Calculated properties

In the lab, CoAl (Pm-3m) shows a Debye temperature of 630 K (calorimetric, adiabatic low-temperature calorimetry). We ran PBE on B2 CoAl and found that its C44 is 141.0 GPa, its polycrystalline Poisson's ratio ν (Hill average) is 0.246, its longitudinal wave speed c_L in a polycrystal is 7.279 km s⁻¹, its isotropic aggregate V_S is 4.221 km s⁻¹ and its Debye temperature from elastic constants is 616.4 K.